tetragonal tungsten silicide
functional: RPBE
lattice constant a: 3.243 Å
lattice constant c: 7.897 Å
experiment: a = 3.212, c = 7.835 Å (MoSi2 type)

yttrium chromate(V) (I41/amd, #141)
functional: B3LYP
calculated least direct gap: 2.49 eV

fcc caesium
functional: BLYP
longitudinal speed of sound: 1.13 km/s
transverse speed of sound: 0.534 km/s
Debye temperature: 35.4 K
experiment: Cs (Im-3m): longitudinal speed of sound 1090 m/s (295 K), Debye temperature 40 K (low temperature); Cs (bcc, Im-3m): transverse speed of sound 590 m/s, or 0.59 km/s

BaCuTeF (P4/nmm, #129)
functional: LAK
volume: 24 Å³/atom

BaMn2Sb2 (I4/mmm, #139)
functional: SCAN
remark: in its own antiferromagnetic order
net moment: 0.0 μB/atom

Rb2Cu2TiS4 (P42/mcm)
functional: HSEsol
calculated band gap: 2.5 eV
experiment: band gap 2.19 eV (optical absorption)

honeycomb sodium iridate
functional: r2SCAN+rVV10
cohesive energy: 4.47 eV per atom

PrRu4P12 (Im-3)
functional: vdW-DF2
elastic constant C33: 234 GPa
elastic constant C44: 88.7 GPa
elastic constant C66: 88.7 GPa